Calculated properties

hexagonal W₃V₂N₅ in P6̄m2 by PBEsol+DMFT => highest long-lived on-site d-electron moment in the paramagnetic (PM) phase 0.156 μ_B, maximum instantaneous local moment of a d shell 1.729 μ_B, quasiparticle mass enhancement factor m*/mb 1.144
tetragonal bismuth oxyselenide (Bi₂O₂Se) in I4/mmm by PBEsol => a-axis lattice constant 3.874 angstrom, c-axis length 12.15 angstrom, crystallographic density Dx 9.635 g cm⁻³, mean nearest-neighbor separation 2.504 angstrom, d_min(O–first shell) 2.315 angstrom, longest O–neighbour distance in the first coordination sphere 2.315 angstrom [experimental value: a = 3.88, c = 12.16 Å (tetragonal layered)]
tetragonal CrMgSr₂O₆ in I4/m by LDA (remark: doubtful: it includes the strain energy of another functional's geometry) => E_f -2.93 eV atom⁻¹
monoclinic Al₃V₂ in C2/m, uniaxial [001] strain of +2%, laterally clamped by PBEsol (remark: without LO-TO splitting) => highest Γ-point phonon frequency 357 cm⁻¹
CdIn2Se4 in I422 by PBEsol => cell volume per atom 25.8 Å³ per atom
SrSnS2 in Cm by HSE06 => computed minimum direct energy gap 0.884 eV, mh* (harmonic average over directions) 0.162 mₑ
orthorhombic In₂Ti₃Sc₃ in Amm2 by PET-OMat-S (machine-learned potential) => arithmetic mean of the Voigt and Reuss shear moduli 33.93 GPa, Young's modulus E in the Hill approximation 87.92 GPa, ν_VRH 0.296, polycrystalline longitudinal elastic wave velocity vl 4.782 km s⁻¹, polycrystalline transverse sound velocity 2.576 km s⁻¹, Debye temperature from elastic constants 312.2 K
tetragonal Ga₄AgRu₂ in I4/mmm by PET-OMat-S (machine-learned potential) => elastic stiffness c44 57.41 GPa, ν_VRH 0.358
orthorhombic GaInBAs₃ in Imm2 by r2SCAN => E_f -0.08 eV atom⁻¹
Cs2CaH2F2 in I4/mmm by PBE0+SOC => elastic stiffness c33 30.33 GPa, elastic stiffness c44 8.54 GPa, ν_VRH 0.251, polycrystalline longitudinal elastic wave velocity vl 3.401 km s⁻¹, polycrystalline transverse sound velocity 1.961 km s⁻¹, Debye temperature from elastic constants 228.2 K
NbPtS2Se2 in P-3m1 by r2SCAN+SOC => mean density of states in a window of roughly ±0.2 eV centred on EF 0.442 states/eV per atom
B2 VRu in Pm-3m, +1.5% uniaxial strain along [111] by LDA => cell volume per atom 12.9 Å³ per atom [experimental value: unstrained VRu (Pm-3m): volume 13.37 Å³/atom (diffraction)]
Hf2SnSSe5 in Cm by vdW-DF2 => E_f -1.00 eV atom⁻¹
RhPSe in P213 by HSE06 => a-axis lattice constant 5.787 angstrom, crystallographic density Dx 7.294 g cm⁻³, mean nearest-neighbor separation 2.315 angstrom [experimental value: a = 5.795 Å (pyrite type, 298 K, ordered), density 7.26 g/cm³ (pyrite type, 298 K, ordered, X-ray density)]
cubic Ca₄S₃Se in Pm3̄m by HSE06 => computed energy band gap 3.32 eV
hexagonal MoWS₄ in P6̄m2, uniaxial [112̄0] strain of -3%, laterally clamped by rev-vdW-DF2 => energy relative to the unstrained structure 12.76 meV atom⁻¹, tension-positive uniaxial stress -7.854 GPa
tetragonal W₃Nb₂Ta in P4/mmm by optB88-vdW => mean density of states in a window of roughly ±0.4 eV centred on EF 0.731 states/eV per atom
tetragonal Pd₂PtHf in P4/mmm by r2SCAN => cell volume per atom 15.9 Å³ per atom
rhombohedral IrAlF₆ in R3̄ by vdW-DF-C09 => arithmetic mean of the Voigt and Reuss shear moduli 46.61 GPa, Young's modulus E in the Hill approximation 116.2 GPa, highest Gamma-point phonon wavenumber of the calculated cell 635.5 cm⁻¹, mixing enthalpy with respect to R3̄c IrF₃ and R3̄c AlF₃ 59.62 meV atom⁻¹, ν_VRH 0.247, polycrystalline longitudinal elastic wave velocity vl 4.660 km s⁻¹
hexagonal Pt₃NaB in P6/mmm by r2SCAN => cell volume per atom 14.8 Å³ per atom [experimental value: volume 14.67 Å³/atom (diffraction)]
orthorhombic SnSi₃ in Imm2, -1.6% [001] uniaxial strain by CHGNet 0.3.0 (machine-learned potential) => softest optical mode frequency at q = 0 (negative if unstable) 13.82 cm⁻¹
orthorhombic Sn₂TiHf₃ in Fmm2 by PBEsol => E_f -0.30 eV atom⁻¹
cubic BiInY₆O₂ in Fm3̄m, -0.5% [110] uniaxial strain by HSE06 (remark: without LO-TO splitting) => highest Γ-point phonon frequency 364 cm⁻¹
Zn2PN3 in Cmc21, -2% biaxial strain in the (010) plane by PBEsol => static relative permittivity 10.5
rhombohedral CoFe₅Te₆ in R3̄ by HSE06 => cell volume per atom 21.4 Å³ per atom
2H-WTe2 in P63/mmc, +1% uniaxial strain along [0001] by HSE06 => computed minimum direct energy gap 1.356 eV
chalcopyrite AgInSe2 in I-42d, -4.5% uniaxial strain along [110] by HSE06 => a-axis lattice constant 6.032 angstrom, c-axis length 12.26 angstrom, crystallographic density Dx 5.673 g cm⁻³, mean nearest-neighbor separation 2.610 angstrom, d_min(Se–first shell) 2.595 angstrom, longest Se–neighbour distance in the first coordination sphere 2.656 angstrom [experimental value: unstrained AgInSe2 (chalcopyrite, I-42d): a = 6.102, c = 11.69 Å (298 K), density 5.81 g/cm³ (X-ray)]
tetragonal Al₃BN₂P₂ in P4̄m2, (001) plane strained biaxially by +0.8% by PET-OMat-S+D3(BJ) (machine-learned potential) (remark: without LO-TO splitting) => highest Γ-point phonon frequency 711 cm⁻¹
tetragonal Cd₂SSe in P4̄m2, (110) plane strained biaxially by +1.5% by B3LYP => computed energy band gap 1.81 eV
rhombohedral Cd₃HgS₃Se in R3m by r2SCAN => computed energy band gap 0.64 eV
rhombohedral SnIn₂Au₃ in R32 by HSEsol+SOC => computed energy band gap 0.00 eV
cubic BaKSb in F4̄3m by PBEsol => CBM effective mass 0.23 mₑ